Computed values

At the vdW-DF3-opt2 level, GaB5N6 (space group P-62m) shows a V/N of 9.6 Å^3/atom.
At the hybrid DFT (HSE06) level, a neutral Ga antisite on the In site (next to 1 Ga, 2 Se and 1 Te) in a sheet of In<sub>2</sub>Ga<sub>4</sub>Te<sub>5</sub>Se (calculated in a cell of 36 atoms) shows a thickness t measured between outermost atomic centres of 5.410 Å, a mean outward relaxation of the nearest neighbours around the defect of -0.166 Å and a displacement d<sub>max</sub> of the most displaced host atom of 0.200 Å.
According to DFT (r2SCAN), a (110) slab of TiNb (film thickness ~14 Å) has a workfunction of 4.62 eV.
At the SevenNet-0 (machine-learned potential) level, SrPtPdO<sub>6</sub> (space group #149) (remark: without LO-TO splitting) shows a highest optical phonon frequency at Γ of 583 cm^-1.
At the MS-PBEl level, the (1 0 0) face of CaAg<sub>2</sub>SiSe<sub>4</sub> (space group #23) (slab thickness = 7.0 Å) shows an ionisation energy of 5.45 eV.
According to HSE06+D3(BJ), a nanosheet of 1T-niobium ditelluride (2-layer) has a density of states within about 0.2 eV of the Fermi energy of 0.489 states/eV per atom.
At the DFT-PBEsol level, Na2CdSnBr6 (space group R3) shows a computed largest energy gap near the Fermi level of 2.073 eV and a computed energy gap between occupied and unoccupied states of 2.073 eV.
At the vdW-DF2 level, a neutral vacant Te site (next to 4 Ge and 2 Sn) in ordered Sn<sub>0.25</sub>Ge<sub>0.75</sub>Se<sub>0.25</sub>Te<sub>0.75</sub> (space group #8) (48-atom cell, chemical potentials of the pure elements) (remark: doubtful: it includes the strain energy of another functional's geometry) shows a ΔE<sub>f</sub> of 1.24 eV.
At the HISS level, the (1 1 0) face of magnesium cyanamide (space group #122) (slab thickness = 9.5 Å) (remark: doubtful: the cells may differ in a second way, such as a distortion that only some of them made, so their differences needn't come from the stated change) shows a conduction band minimum below the vacuum level of 1.80 eV.
In the lab, Co2Si (Pnma) shows a volume of 10.89 Å³/atom (diffraction). According to DFT-PBEsol, orthorhombic dicobalt silicide has a V/N of 10.3 Å^3/atom.
According to DFT-PBEsol, La<sub>3</sub>BiS<sub>2</sub> (space group #164) has a lowest optical phonon frequency at Γ (imaginary shown as negative) of 78.81 cm^-1.
According to TASK, Sr2CoReO6 (space group P21/c) (remark: not the ground state; doubtful) has a largest on-site spin moment of 2.714 μB.
According to vdW-DF-C09, substitutional Hf on the Ca site (14-fold site) in Ca<sub>3</sub>Pd<sub>2</sub> (space group #148) (1 out of 18) (remark: doubtful: it includes the strain energy of another functional's geometry) has a ΔE<sub>sub</sub> of 0.27 eV.
According to hybrid DFT (HSE06), the (100) surface of NaCa3Bi2H (space group Immm) (9.2 Å film) has a conduction band minimum below the vacuum level of 2.48 eV.
At the DFT (LDA) level, the (11-20) face of V<sub>3</sub>CoNi<sub>2</sub>Si<sub>3</sub> (space group #156) (slab thickness = 7.4 Å) shows a computed band-gap energy of 0.00 eV.
At the LDA (VWN) level, Sr<sub>2</sub>CaRuO<sub>6</sub> (space group #225) (remark: not the ground state) shows a density of states within about 0.4 eV of the Fermi energy of 0.509 states/eV per atom, a spin polarization near the Fermi level of 18.50 % and a largest on-site spin moment of 0.625 μB.
According to SCAN, a neutral Cu vacancy in AgCu2 (space group Fd-3m) (24-atom cell) has a density of states within about 0.4 eV of the Fermi energy of 0.299 states/eV per atom.
At the HISS level, the (0 0 1) face of TiNb<sub>5</sub>Mo<sub>6</sub> (space group #71) (slab thickness = 13.5 Å) shows a density of states within about 0.2 eV of the Fermi energy of 0.757 states/eV per atom.
According to optB88-vdW, substitutional Pt on the Pd site in WPdNi<sub>6</sub> (space group #123) (1 out of 4) (remark: doubtful: it includes the strain energy of another functional's geometry) has a ΔE<sub>sub</sub> of -0.28 eV.
According to DFT-PBEsol, VCo<sub>2</sub>Ga<sub>3</sub> (space group #123) has a cell parameter a of 2.784 Å, a c-axis length of 9.419 Å, a ρ of 8.595 g/cm^3, a mean nearest-neighbour (NN) spacing of 2.486 Å and a shortest interatomic distance of 2.449 Å.
Measurements on In0.6Al0.4P (alloy, P63mc) find a band gap of 2.23 eV (nanostructure, 300 K, photoluminescence). According to GW (G0W0@HSE06), ordered In<sub>0.6</sub>Al<sub>0.4</sub>P (space group #8) has a computed largest energy gap near the Fermi level of 2.280 eV and a computed energy gap between occupied and unoccupied states of 2.280 eV.
According to MGGAC, a (001) slab of La<sub>2</sub>SnO (thickness ≈ 9 Å, indices referred to the ordered cell, Y substituted for the outermost La) has a computed band-gap energy of 0.00 eV.
According to DFT (LDA), Zr<sub>4</sub>Al (space group #87) has a density of states within about 0.2 eV of the Fermi energy of 1.278 states/eV per atom.
According to hybrid DFT (HSE06), a neutral Rh antisite on the Ti site (next to 7 Rh and 1 Ti) in Ti<sub>4</sub>Rh<sub>3</sub> (space group #148) (calculated in a cell of 28 atoms) has a density of states within about 0.4 eV of the Fermi energy of 0.644 states/eV per atom.